DFT results

1. GaAlAs2 in P-4m2, +5.4% shear strain between [100] and [001]: PBEsol (remark: doubtful) mean clamped-ion dielectric constant 11.56, n_avg (long-wavelength limit, mean over directions) 3.400
2. RbFeO6I in P312, No. 149, at 10 GPa: HSE06 largest local spin magnetic moment μ_spin 1.902 μB
3. full-Heusler FeCo2Ge: RPA@PBEsol (remark: doubtful: it includes the strain energy of another functional's geometry) formation energy per atom -0.2 eV/atom; vs measured: formation enthalpy = -46.39 kJ/mol (powder, 298 K, high-temperature direct synthesis calorimetry)
4. Ag4InGa in Cmcm, No. 63, -0.5% biaxial strain in the (100) plane: HSE06 calculated bandgap 0.0 eV
5. C4H8N10O8 in P-1, No. 2: r2SCAN+D4 cell volume per atom 9 A^3/atom; vs measured: volume = 9.79 Å³/atom (296 K, diffraction)
6. ZrWGe in I4/mmm, No. 139: MACE-MPA-0 (machine-learned potential) (remark: without LO-TO splitting) maximum zone-center phonon frequency (no LO-TO splitting) 230 cm⁻¹
7. CuAl8 in I4/mmm, +2% biaxial strain in the (001) plane, other dimensions held: r²SCAN average distance from each atom to its closest neighbor 2.785 Å, smallest first-neighbour distance of copper 2.778 Å, longest Cu–X distance (X = first-shell neighbor) 2.816 Å
8. SrCa3S4 in Cmmm: HSE06 cell volume per atom 24 A^3/atom
9. Hf2SnSSe5 in P3m1, +2% biaxial strain in the (0001) plane: MGGAC hole effective mass m_h* harmonically averaged over directions 0.357 mₑ
10. Pb2BiTaO6 in C2/m: PBEsol lowest q = 0 optical phonon frequency ν_opt (minus sign if imaginary) -52.02 cm⁻¹
11. body-centered cubic niobium metal, -0.8% biaxial strain in the (110) plane: r²SCAN cell volume per atom 18 A^3/atom; vs measured: unstrained Nb (Im-3m): volume = 18.56 Å³/atom (diffraction)
12. Cu7Pb in I4/mmm, No. 139, on the lattice of Fe7Pb: PBEsol electronic DOS in a window of about ±0.2 eV centered on the Fermi energy 0.303 states/eV per atom, elastic constant C11 256.2 GPa, elastic constant C12 74.71 GPa, elastic constant C13 170.4 GPa, elastic constant C33 173.2 GPa
13. Al4SiC4 in P63mc, No. 186, +2% uniaxial strain along [0001], other dimensions held: MVS calculated minimum direct energy gap 2.281 eV; vs measured: unstrained Al4SiC4 (hexagonal wurtzite-type Al4SiC4, P63mc): smallest direct gap = 3.2 eV (phase modulated spectroscopic ellipsometry)
14. KRbCd2Ru2Cl12 in C2, No. 5: PBEsol total magnetic moment per atom 0.1 Bohr magnetons per atom
15. HfRu5Si4 in P4/mmm, No. 123: SOGGA electronic DOS in a window of about ±0.2 eV centered on the Fermi energy 0.257 states/eV per atom
16. V2WSi6 in C222, No. 21, +1% uniaxial strain along [001]: HSE06 calculated bandgap 0.0 eV